Li$_2$AuGa (space group F$\bar{4}$3m) / DFT-PBEsol / bulk modulus B 70 GPa
B2 BePd (space group Pm$\bar{3}$m) / DFT-r2SCAN (remark: doubtful) / mean Fermi velocity ⟨v$_F$⟩ 6.292 10⁵ m/s
K$_4$Cl$_3$F (space group Pm$\bar{3}$m) / DFT-PBE / θ$_D$ from the mean sound velocity 242.9 K
LaLuV$_2$O$_8$ (space group I$\bar{4}$m2) / PET-OMAD-S (machine-learned potential) / Voigt–Reuss–Hill shear modulus 41.91 GPa / Hill Young's modulus E$_H$ 110.1 GPa / frequency of the highest optical mode at Γ in the computed cell 865.6 1/cm / formation energy referenced to the I41/amd phases of LuVO$_4$ and LaVO$_4$ 25.82 meV per atom / ν$_H$ 0.313 / longitudinal wave velocity of the polycrystalline aggregate 5.395 km s⁻¹
CdZnS$_2$ (space group P6$_3$mc) / DFT-PBEsol / mean atomic volume 21.9 Å3/atom
Na$_2$LiRh$_3$O$_6$ (space group C2/m) / PET-OMAD-S (machine-learned potential) / v$_t$ (polycrystal) 3.143 km s⁻¹ / θ$_D$ from the mean sound velocity 479.2 K
delafossite copper gallium oxide, P = 10 GPa / vdW-DF-cx (remark: without LO-TO splitting) / maximum zone-center phonon frequency (no LO-TO splitting) 743 1/cm; vs experiment: CuGaO2 (rhombohedral delafossite, R-3m) at ambient pressure: highest zone-centre phonon = 729 cm⁻¹ (Raman spectroscopy)
Lu (space group P63/mmc), at 2 GPa / DFT-PBE / mean atomic volume 28.0 Å3/atom; vs experiment: Lu (P63/mmc) at ambient pressure: volume = 29.50 Å³/atom (diffraction)
wurtzite aluminum nitride (space group P6$_3$mc), (0001)-plane biaxial strain: +4.5% / PBEsol on HSE06 bands + spin-orbit coupling / directionally averaged electron mobility at room temperature 517.0 cm2/V·s / mean electron mobility in the plane of strain at room temperature 639.0 cm2/V·s / out-of-plane electron mobility at room temperature under in-plane strain 273.1 cm2/V·s / direction-averaged hole drift mobility at room temperature 80.67 cm2/V·s / 300 K average hole mobility in the plane of the applied strain 53.61 cm2/V·s / μ$_h$,⊥ (⊥ to strained plane, T = 300 K) 134.8 cm2/V·s; vs experiment: unstrained AlN (P63mc): electron mobility = 426 cm²/(V s); unstrained AlN (wurtzite, P63mc): hole mobility = 14 cm²/(V s) (300 K, intrinsic)
D022 niobium trialuminide (space group I4/mmm), -1% axial strain in the [110] direction / DFT-PBEsol (remark: without LO-TO splitting) / maximum zone-center phonon frequency (no LO-TO splitting) 376 1/cm
wurtzite ZnS (space group P63mc), -3% uniaxial strain along [0001], other dimensions held / vdW-DF / CBM effective mass 0.18 m_e; vs experiment: unstrained ZnS (P63mc): electron mass = 0.28 m_e (experimental value quoted from Madelung's 1992 compilation)
YAg$_2$Cd (space group Fm$\bar{3}$m) / DFT-PBEsol / bulk modulus B 86 GPa
fcc copper, (001)-plane biaxial strain: -0.8% / DFT-r2SCAN / near-Fermi-level density of states (DOS, window half-width ≈ 0.2 eV) 0.284 states/eV per atom / mean Fermi velocity ⟨v$_F$⟩ 11.42 10⁵ m/s / free-carrier plasma energy averaged over all directions 9.311 eV / unscreened plasma energy in the basal plane 9.308 eV / c-axis Drude plasma frequency 9.316 eV / ⟨ρλ⟩ (orientational average) 6.531 10⁻¹⁶ Ω m²; vs experiment: unstrained Cu (Fm-3m): plasma energy = 8.8 eV (Drude fit to optical data), plasma energy = 9.3 eV (optical constants), plasma energy = 9.3 eV (bulk, Drude parameter)
wurtzite cadmium selenide (space group P6$_3$mc) / DFT-PBEsol / lowest ω$_{opt}$(Γ) (< 0 if imaginary) 32.69 1/cm / κ$_l$,avg (300 K) 7.268 W m-1 K-1 / 300 K lattice thermal conductivity (LTC) transverse to the c axis 6.934 W m-1 K-1 / c-axis lattice thermal conductivity at room temperature 7.936 W m-1 K-1 / directionally averaged lattice thermal conductivity at room temperature without isotope scattering 7.454 W m-1 K-1; vs experiment: thermal conductivity = 0.063 W/(cm K) (300 K), thermal conductivity = 6.2 W/(m K) (hexagonal, point group 6mm, single crystal, in the basal plane, 293 K), thermal conductivity = 6.9 W/(m K) (hexagonal, single crystal, along c, undoped)
hcp scandium (space group P6$_3$/mmc) / DFT-r2SCAN / 300 K lattice-scattering resistivity in the basal plane 83.89 μΩ-cm / phonon contribution to the c-axis resistivity at room temperature 34.79 μΩ-cm / EPC constant λ 0.629 / electron MFP at room temperature 1.887 nm; vs experiment: resistivity = 70.9 μΩ cm (in the basal plane, 295 K, handbook value), resistivity = 26.9 μΩ cm (α, single crystal, along c, 298 K)
hexagonal sodium antimonide (space group P6$_3$/mmc), (0001)-plane biaxial strain: -1% / DFT-PBEsol / calculated minimum direct band gap 0.459 eV; vs experiment: unstrained Na3Sb (α, P63/mmc): band gap = 1.1 eV